Experimentally, PbV2O6 (Pnma) has a band gap of 2.6 eV. orthorhombic PbV$_{2}$O$_{6}$ (space group Pnma, orthorhombic) was studied in GW (G0W0@HSE06), where its calculated band gap equals 3.95 eV.
Within diffusion Monte Carlo on cohesion (with LDA's fixed nodes, against r2SCAN+rVV10), trigonal SbTeI (space group P3m1, trigonal) is found to have a correction by diffusion Monte Carlo to the cohesive energy of -0.19 eV per atom.
Within r²SCAN, half-Heusler TiNiSi is found to have a net moment of 0.00 μB/atom.
Within r2SCAN+rVV10, trigonal Bi$_{2}$Sn$_{5}$Te$_{4}$Se$_{4}$ (space group P$\bar{3}$m1, trigonal) is found to have a density of 6.75 g/cm³, an energy above competing phases of 29 meV/atom and a cohesive energy of 3.24 eV/atom.